K2ScTlBr6 (R3) / GGA-PBEsol / formation energy from the elements: -1.7 eV atom⁻¹
CSc₂SnY (No. 123) / WC (remark: doubtful: it includes the strain energy of another functional's geometry) / formation energy from the elements: -0.8 eV atom⁻¹
AlPd₇ (No. 139) / HSE / formation energy from the elements: -0.4 eV atom⁻¹
Pd₄PtSe (No. 12) / TM (remark: doubtful: it includes the strain energy of another functional's geometry) / formation energy from the elements: -0.1 eV atom⁻¹
PtSn₂TaTe₈ (No. 156) / PET-OMAD-S (machine-learned potential) (remark: doubtful: it includes the strain energy of another functional's geometry) / formation energy from the elements: -0.2 eV atom⁻¹
Sc5GaTe4 (I4/m) / r²SCAN / formation energy from the elements: -1.2 eV atom⁻¹
B₂LaTi₂ (No. 139) / SCAN (remark: doubtful: it includes the strain energy of another functional's geometry) / formation energy from the elements: -0.2 eV atom⁻¹
Pb5Sn3 (P4/mmm) / GGA-PBEsol / formation energy from the elements: 0.0 eV atom⁻¹
CSiTi₃ (No. 63) / r²SCAN / formation energy from the elements: -0.9 eV atom⁻¹
Au₂Rb₂S₅Se (No. 5) / LDA (remark: doubtful: it includes the strain energy of another functional's geometry) / formation energy from the elements: -0.5 eV atom⁻¹
CaCdSi₂Zn (No. 119) / HSE / formation energy from the elements: -0.2 eV atom⁻¹
AlV₅Zn₂ (No. 139) / RPA@r2SCAN / formation energy from the elements: -0.1 eV atom⁻¹
GaGeTi₁₀Zn₈ (No. 139) / r2SCAN+SOC / formation energy from the elements: -0.3 eV atom⁻¹
Al₂C₂MnMo₃ (No. 156) / GGA-PBEsol / formation energy from the elements: -0.2 eV atom⁻¹
pseudocubic P₄Si₃ (No. 215) / PET-OMat-S (machine-learned potential) / formation energy from the elements: -0.1 eV atom⁻¹
S₁₀Sn₃Ta₂ (No. 164) / LDA (remark: doubtful: it includes the strain energy of another functional's geometry) / formation energy from the elements: -0.9 eV atom⁻¹
C₂N₂SnTe₂ (No. 2) / LAK (remark: doubtful: it includes the strain energy of another functional's geometry) / formation energy from the elements: 0.3 eV atom⁻¹
ZnWO4 (I41/a) / r²SCAN / formation energy from the elements: -2.0 eV atom⁻¹; vs experiment: ZnWO4 (monoclinic, P2/c): formation enthalpy -1230.9 kJ/mol (298 K)
YFeIn5 (P4/mmm) / MACE-MPA-0 (machine-learned potential) / formation energy from the elements: -0.2 eV atom⁻¹
F₆InTl (No. 143) / LDA (remark: doubtful: it includes the strain energy of another functional's geometry) / formation energy from the elements: -2.3 eV atom⁻¹
Co₇Pt (No. 187) / MACE-MPA-0 (machine-learned potential) / formation energy from the elements: 0.0 eV atom⁻¹
As₂Ca₃MgN₂Zn₂ (No. 6) / GGA-PBEsol / formation energy from the elements: -0.8 eV atom⁻¹
Ca₂GeMg₂Si (No. 26) / GGA-PBEsol / formation energy from the elements: -0.5 eV atom⁻¹
sodium monoxide (Na₂O) (No. 136) / RPA@r2SCAN / formation energy from the elements: -1.4 eV atom⁻¹; vs experiment: Na2O (Fm-3m): formation enthalpy -418 kJ/mol, or -1.444 eV/atom (298 K, NIST-JANAF thermochemical tables)
BaCu₂O₃ (No. 65) / HSE (remark: doubtful: it includes the strain energy of another functional's geometry) / formation energy from the elements: -1.3 eV atom⁻¹
In₃S₄Sb₂Sc₃ (No. 2) / TM (remark: doubtful: it includes the strain energy of another functional's geometry) / formation energy from the elements: -1.0 eV atom⁻¹
scheelite-type lutetium vanadate / HSE / formation energy from the elements: -3.1 eV atom⁻¹
AlCr₅ (No. 12) / BEEF-vdW / formation energy from the elements: 0.0 eV atom⁻¹
HfCo4Al5 (P4/mmm) / LAK (remark: doubtful: it includes the strain energy of another functional's geometry) / formation energy from the elements: -0.4 eV atom⁻¹
Au₂CaSn₂Sr (No. 164) / HSE (remark: doubtful: it includes the strain energy of another functional's geometry) / formation energy from the elements: -0.7 eV atom⁻¹
Ba5LiZn4 (P4/mmm) / GAM / formation energy from the elements: 0.0 eV atom⁻¹
Li2CuAsS4 (I-42m) / PBEsol+D3(BJ) (remark: doubtful: it includes the strain energy of another functional's geometry) / formation energy from the elements: -0.7 eV atom⁻¹